DFT results

Cu₂HgSiSe₃S (Cm); PET-MAD-S 1.6 (machine-learned potential); average volume per atom: 21.7 Å³ per atom
Ba2V2Se2OF2 (I4/mmm), -1.5% uniaxial strain along [100]; SevenNet-0 (machine-learned potential) (remark: not the ground state); average volume per atom: 20.4 Å³ per atom
Zr2CSb (P63/mmc); r2SCAN; average volume per atom: 18.0 Å³ per atom
Ni2Co3Pd (P-6m2), -1% biaxial strain in the (11-20) plane; EAM (force field); average volume per atom: 11.7 Å³ per atom
CuPt₄ (I4/m); MACE-MPA-0 (machine-learned potential); average volume per atom: 15.0 Å³ per atom
Sc₂SSe₂ (Immm); LDA; average volume per atom: 21.5 Å³ per atom
PbMnF6 (R-3); r2SCAN; average volume per atom: 14.5 Å³ per atom
iron tetraboride (Immm); HSE06; average volume per atom: 7.1 Å³ per atom [experiment: FeB4 (Pnnm): volume = 7.28 Å³/atom (diffraction)]
Pb₂AlTaO₆ (Fm3̄m); r2SCAN+rVV10; average volume per atom: 12.0 Å³ per atom
La₂OTe₂ (Ibam); MACE-MPA-0 (machine-learned potential); average volume per atom: 28.3 Å³ per atom
Mg₂SiGeO₆ (C2/m); rigid-ion Morse (force field); average volume per atom: 9.1 Å³ per atom
WNbCu3Al3 (P4mm); PBEsol; average volume per atom: 14.1 Å³ per atom
cadmium diarsenide (I4₁22), -4.5% equibiaxial strain in (110); PET-OMat-S (machine-learned potential); average volume per atom: 25.1 Å³ per atom
La2SnGe (Pm); r2SCAN; average volume per atom: 29.7 Å³ per atom
In₄As₃P (Cm); PET-MAD-S 1.6 (machine-learned potential); average volume per atom: 27.7 Å³ per atom
WRuAl₂ (P4/mmm); LDA; average volume per atom: 14.1 Å³ per atom